Crystal & Symmetry & Method & Result & measured \\
\hline
orthorhombic BaBiO$_4$B & Pnma & DFT-HSE06 & calculated minimum direct energy gap 5.11 eV & - \\
tetragonal Cu$_4$ZrTe$_4$ (copper zirconium telluride) & I$\bar{4}$2m & DFT-HSE06 & calculated minimum direct energy gap 2.22 eV; calculated band gap with SOC 1.89 eV & - \\
tetragonal CuCd$_2$GaTe$_4$ (copper cadmium gallium telluride) & I$\bar{4}$2m & DFT-HSE06 & calculated minimum direct energy gap 1.29 eV & - \\
ScNbO4 & C2/c & DFT-HSE06 & calculated minimum direct energy gap 5.06 eV & ScNbO4 (monoclinic wolframite-type, P2/c): band gap 4.8 eV (powder, UV-vis diffuse reflectance) \\